First-principles data

Crystal; Space group; experimental value; Functional; Result
TiFeSi; Pnma, orthorhombic; TiFeSi (ordered Fe2P-type superstructure, orthorhombic, Ima2): density = 5.51 g/cm³ (X-ray density); r2SCAN meta-GGA; "density 5.60 g/cm³; energy above competing phases 50 meV/atom; cohesive energy 5.27 eV/atom; states at Fermi level 0.14 per eV per atom"
HgF2; I-4m2, tetragonal; HgF2 (Fm-3m): volume = 14.17 Å³/atom (diffraction); r2SCAN meta-GGA; volume 15.2 Å³/atom